Calculated properties

Crystal & Space group & Method & Bulk modulus [GPa] & measured \\
\hline
Ba2BiO2(AsO4) & Cmc21 & r2SCAN meta-GGA & 46 & - \\
CdBe4Te5 & I-4m2 & r2SCAN+rVV10 & 57 & - \\
HfRhAs & P63mc & r2SCAN meta-GGA & 160 & - \\
Ba2Bi2O5 & Pnnm & r2SCAN+U & 62 & - \\
La3AlO6 & Cmc21 & r2SCAN+rVV10 & 130 & - \\
Co10Ni3Si30 & R-3m & r2SCAN meta-GGA & 169 & - \\
Li5Ag3Sn4O12 & C2/m & r2SCAN+rVV10 & 100 & - \\
silver copper sulfide & Cmcm & r2SCAN meta-GGA & 51 & - \\
mercury tungstate & Pca21 & r2SCAN+rVV10 & 52 & HgWO4 (C2/c): bulk modulus 72.7 GPa (powder, high-pressure X-ray diffraction to 16 GPa) \\
Na3Al14Ge2 & I4/mmm & r2SCAN+rVV10 & 48 & - \\
perovskite CaCrO3 & - & r2SCAN+U & 194 & bulk modulus 189 GPa (perovskite, 298 K, high-pressure x-ray diffraction) \\
TlPaO3 & Pm-3m & r2SCAN meta-GGA & 147 & - \\
CaFe15InSi15O48 & P1 & r2SCAN+U & 89 & - \\
K6Ta3Ni3Zn4As10 & P-4m2 & r2SCAN+rVV10 & 40 & - \\
KZr4O2N3 & R-3m & r2SCAN meta-GGA & 177 & - \\
NaMnW2O8 & P-1 & r2SCAN meta-GGA & 38 & - \\
ScRh3Ge2 & Imma & DFT-LDA & 164 & - \\
Ag15Pd2Ir15S32 & P2/m & r2SCAN meta-GGA & 107 & - \\
BiCdO2Cl & P4mm & r2SCAN+D4 & 59 & - \\
Bi6SeO12 & R-3 & r2SCAN meta-GGA & 77 & - \\
Pb3Ti4O12 & R-3 & DFT (PBEsol) & 45 & - \\
Na7AgTe4 & P-43m & r2SCAN+rVV10 & 25 & - \\
Ti10Hg7N6 & P63/mmc & r2SCAN meta-GGA & 146 & - \\
1T-tantalum diselenide & - & r2SCAN+rVV10 & 44 & TaSe2 (phase not stated): bulk modulus 44 GPa \\